DFT results

formula; symmetry; case; method; remark; volume per atom [Å³ per atom]; measured
Fe-Co-Pd compound Fe3Co2Pd; P2/m, #10; -; r²SCAN; doubtful: it relaxed to a cell whose proportions differ from the given one's by over 8%; 12.3; -
SnSTe; C2/m; -0.8% biaxial strain in the (100) plane; rev-vdW-DF2; -; 29.4; -
WNi2Cu; P4/mmm; -; MACE-MPA-0 (machine-learned potential); -; 12.6; -
Ge2SSeTe2; P3m1, #156; -; rVV10; -; 25.7; -
Ta-Mo-W compound Ta2Mo3W; Cmmm, #65; -; GGA-PBEsol; -; 16.0; -
Pd4S (palladium sulfide); P-421c, #114; -; PET-OMat-S (machine-learned potential); -; 15.2; -
Mn-Co-In compound Mn2CoIn; F-43m, #216; -; HISS; "not the ground state; doubtful"; 17.6; -
CaBiN (calcium bismuth nitride); Pmmn, #59; -; DFT-LDA; -; 20.3; -
Pt-Cd compound Pt3Cd; Pm-3m, #221; -; r2SCAN+rVV10; -; 16.0; -
La4Ti3O12; R-3; +1.2% biaxial strain in the (11-20) plane; PET-OMat-S (machine-learned potential); -; 12.8; unstrained La4Ti3O12 (R-3): volume = 12.33 Å³/atom (diffraction)
Hf3ZrN4Se2; Cm, #8; -; PET-OMat-S (machine-learned potential); -; 15.2; -
Au-Al compound AuAl; P213, #198; -; r2SCAN+SOC; -; 16.4; -
MgCd2HgSeTe3; Cm, #8; -; HSE; -; 33.3; -
Y2ScInN4; Pmmm; -; vdW-DF3-opt2; -; 13.4; -
GeSi3; P3m1, #156; (0001) in-plane biaxial strain of -2.4%; mBEEF; -; 19.6; -
MgBe5S2Te4; P3m1; +3% uniaxial strain along [0001]; CHGNet 0.3.0+D3(BJ) (machine-learned potential); -; 20.6; -
Zr-Fe-Al-Ga compound Zr4Fe4AlGa; C2/m, #12; -; SevenNet-l3i5 (machine-learned potential); -; 16.2; -
Mg2FeH6; Fm-3m; -; GGA-PBEsol; -; 7.1; volume = 7.38 Å³/atom (diffraction)
hexagonal WC; P-6m2, #187; (11-20) in-plane biaxial strain of +1.5%; r2SCAN+SOC; -; 10.6; unstrained WC (P-6m2): volume = 10.32 Å³/atom (diffraction)
Ca2Ga4SO7; R3m, #160; -; r²SCAN; -; 12.4; -
In4N3As; Pmm2, #25; -; r²SCAN; -; 18.2; -
cubic CeO2; -; -; PBEsol+D3(BJ); -; 12.9; volume = 13.18 Å³/atom (298 K, diffraction)
Sr-Os-Ga compound Sr2OsGa; R3m, #160; -; r2SCAN+SOC; -; 33.3; -
NaSr2AsO; P4/mmm, #123; -; rMS-RPBEl; -; 23.7; -